DFT results

[r2SCAN] NaTlS2 (R-3m): cell length a = 3.921 Å, lattice parameter c = 19.98 Å, mass per unit volume = 5.459 g/cm³, mean nearest-neighbour distance = 2.770 Å
[r²SCAN+D3(BJ)] BiSbSe3 (Pmn21): cell length a = 4.052 Å, b lattice parameter = 12.06 Å, lattice parameter c = 11.52 Å, mass per unit volume = 6.698 g/cm³, mean nearest-neighbour distance = 2.699 Å
[r2SCAN] In3GaPSb3 (R3m), at 0.5 GPa: cell length a = 4.431 Å, lattice parameter c = 43.57 Å, mass per unit volume = 5.448 g/cm³, mean nearest-neighbour distance = 2.661 Å, shortest Ga–neighbor distance in the first coordination shell = 2.644 Å, longest Ga–X distance (X = first-shell neighbor) = 2.692 Å
[r2SCAN] Sc₂CaSnO₆ (R3): cell length a = 5.447 Å, lattice parameter c = 14.52 Å, mass per unit volume = 4.604 g/cm³, mean nearest-neighbour distance = 2.074 Å
[r2SCAN] ordered MgSe₀.₅Te₀.₅ (I4̄2d), under 1.5 GPa pressure: cell length a = 6.137 Å, lattice parameter c = 12.22 Å, mass per unit volume = 3.682 g/cm³, mean nearest-neighbour distance = 2.608 Å, shortest Mg–neighbor distance in the first coordination shell = 2.559 Å, longest Mg–X distance (X = first-shell neighbor) = 2.755 Å
[r2SCAN] Sr₂Mg₃Ga (R3̄m): cell length a = 6.215 Å, lattice parameter c = 15.38 Å, mass per unit volume = 3.079 g/cm³, mean nearest-neighbour distance = 3.287 Å, average distance between Sr and its 16 nearest neighbours = 3.697 Å
[r2SCAN] ordered Sn₀.₅Ge₀.₂₅Si₀.₂₅ (P4̄m2), under 2 GPa pressure: cell length a = 4.252 Å, lattice parameter c = 5.990 Å, mass per unit volume = 5.185 g/cm³, mean nearest-neighbour distance = 2.593 Å, shortest Ge–neighbor distance in the first coordination shell = 2.615 Å, longest Ge–X distance (X = first-shell neighbor) = 2.615 Å
[r²SCAN+rVV10] SnC₂N₂S₂ (P1̄) (remark: doubtful: two programs disagree under rVV10): cell length a = 4.824 Å [measured: a = 4.879, b = 5.669, c = 10.184 Å (single crystal, 143 K, single-crystal X-ray diffraction, on the paper's own axes)]
[HSE06] MgLiVO₄ (Cmcm): cell length a = 5.629 Å, b lattice parameter = 8.569 Å, lattice parameter c = 6.215 Å, mass per unit volume = 3.239 g/cm³, mean nearest-neighbour distance = 1.783 Å, shortest V–neighbor distance in the first coordination shell = 1.666 Å [measured: a = 5.628, b = 8.612, c = 6.238 Å (293 K, diffraction, on the paper's own axes)]
[r2SCAN] CsRb₂InBr₃Cl (Pm): cell length a = 8.382 Å, b lattice parameter = 4.893 Å, lattice parameter c = 8.441 Å, mass per unit volume = 3.516 g/cm³, mean nearest-neighbour distance = 3.321 Å, interaxial angle β in the conventional cell = 108.8 deg
[r2SCAN] Mn (manganese metal) (R3̄m), +1% (0001) biaxial strain: cell length a = 2.482 Å, lattice parameter c = 17.81 Å, mass per unit volume = 8.642 g/cm³, mean nearest-neighbour distance = 2.439 Å, shortest Mn–neighbor distance in the first coordination shell = 2.439 Å, longest Mn–X distance (X = first-shell neighbor) = 2.482 Å [measured: unstrained Mn (complex cubic, I-43m): density = 7300 kg/m³ (293 K)]
[r2SCAN] Zr₂Ni₂Sn (Cmmm), +1.5% (010) biaxial strain: cell length a = 4.083 Å, b lattice parameter = 13.01 Å, lattice parameter c = 3.371 Å, mass per unit volume = 7.763 g/cm³, mean nearest-neighbour distance = 2.568 Å, shortest Ni–neighbor distance in the first coordination shell = 2.457 Å
[r2SCAN] KLi₂BN₂ (I4/mmm): cell length a = 3.913 Å, lattice parameter c = 9.108 Å, mass per unit volume = 2.186 g/cm³, mean nearest-neighbour distance = 1.854 Å
[r2SCAN] In₂Ga₂PSbAs₂ (Pm): cell length a = 5.981 Å, b lattice parameter = 4.211 Å, lattice parameter c = 8.365 Å, mass per unit volume = 5.294 g/cm³, mean nearest-neighbour distance = 2.509 Å, interaxial angle β in the conventional cell = 90.03 deg
[r2SCAN] HgGa₄P₄Te (R3m), -1.2% (0001) biaxial strain: cell length a = 3.897 Å, lattice parameter c = 50.66 Å, mass per unit volume = 5.465 g/cm³, mean nearest-neighbour distance = 2.400 Å, shortest Ga–neighbor distance in the first coordination shell = 2.367 Å, longest Ga–X distance (X = first-shell neighbor) = 2.613 Å
[r2SCAN] ordered In₀.₅Ga₀.₅P (P3m1), under 0.5 GPa pressure: cell length a = 3.991 Å, lattice parameter c = 6.608 Å, mass per unit volume = 4.490 g/cm³, mean nearest-neighbour distance = 2.408 Å, shortest Ga–neighbor distance in the first coordination shell = 2.357 Å, longest Ga–X distance (X = first-shell neighbor) = 2.420 Å